Calculated properties

According to MS-B86bl, In3As2Sb (P-3m1) (+1.2% uniaxial strain along [0001]) has a volume per atom of 24.8 Å^3/atom.
According to OFR2, moncheite (platinum ditelluride) ((0001)-plane biaxial strain: -1%) has a volume per atom of 24.5 Å^3/atom. In experiments on unstrained PtTe2 (P-3m1), the volume is 24.43 Å³/atom (diffraction).